DFT results

crystal; theory; V/N [Å^3/atom]; lab value
hexagonal close-packed magnesium metal; WC; 22.6; volume = 23.79 Å³/atom (diffraction)